TM predicts that CdMgSe2 (P-4m2, No. 115) (-3.6% biaxial strain in the (001) plane) has a strain energy of 9.450 meV atom⁻¹ and a ⟨σ∥⟩ (tension positive) of -1.571 GPa.

Measurements on InN (F-43m) find a highest zone-centre phonon of 457 cm⁻¹ (film, Raman scattering). DFT-HSE06 gives rocksalt InN (-1% uniaxial strain along [111]) (remark: without LO-TO splitting) a highest phonon wavenumber at q = 0 (without LO–TO splitting) of 286 cm-1.